hcp Tl: calculated and measured properties

Lattice constant a
- calculated, MS2: 3.459 Å
- calculated, r2SCAN+D3: 3.501 Å
- calculated, DFT-LDA: 3.407 Å
- calculated, B3LYP: 3.692 Å
- calculated, LAK: 3.736 Å
- calculated, DFT (PBEsol): 3.491 Å
- calculated, hybrid DFT (HSE06): 3.559 Å
- calculated, PBE0: 3.552 Å
- calculated, DFT (r2SCAN): 3.54 Å
- calculated, rVV10: 3.587 Å
- calculated, r2SCANh: 3.547 Å
- calculated, DFT (PBE): 3.613 Å
- calculated, r2SCAN0: 3.536 Å
- calculated, rev-vdW-DF2: 3.529 Å
- expt.: 3.46 Å (hcp, 298 K)
- expt.: 3.456 Å (hcp, 291 K, X-ray diffraction)
- expt.: 3.457 Å (hexagonal)

Shear modulus
- calculated, AM05: 6.89 GPa
- calculated, vdW-DF2: 4 GPa
- calculated, HSE06+D3: 9.04 GPa
- calculated, DFT (r2SCAN): 5.73 GPa
- calculated, DFT (PBEsol): 6.28 GPa
- calculated, optB86b-vdW: 7.03 GPa
- calculated, DFT-LDA: 6.85 GPa
- calculated, r2SCAN+D3(BJ): 4.94 GPa
- calculated, DFT (PBE): 5.26 GPa
- calculated, HSEsol: 7.61 GPa
- calculated, optB88-vdW: 6.21 GPa
- calculated, PET-OMat-S (machine-learned potential): 2.49 GPa
- calculated, MS2: 6.7 GPa
- calculated, vdW-DF-cx: 7.12 GPa
- expt.: 2.71 GPa
- expt.: 2.8 GPa (hexagonal)
- expt.: 2.67 GPa
- expt.: 5.3 GPa (single crystal, Hill average of measured single-crystal constants)

Volume
- calculated, PBE0: 30.04 Å³/atom
- calculated, DFT-LDA: 27.29 Å³/atom
- calculated, rev-vdW-DF2: 30.06 Å³/atom
- calculated, DFT (PBE): 31.15 Å³/atom
- calculated, optB86b-vdW: 29.69 Å³/atom
- calculated, hybrid DFT (HSE06): 30.2 Å³/atom
- calculated, HSE06+D3: 27.7 Å³/atom
- calculated, rSCAN: 29.94 Å³/atom
- calculated, vdW-DF-C09: 29.36 Å³/atom
- calculated, r2SCAN0: 29.57 Å³/atom
- calculated, vdW-DF2: 36.37 Å³/atom
- calculated, r2SCAN+rVV10: 29.03 Å³/atom
- calculated, DFT (PBEsol): 28.6 Å³/atom
- calculated, DFT (r2SCAN): 30.1 Å³/atom
- expt.: 28.04 Å³/atom (5 K, diffraction)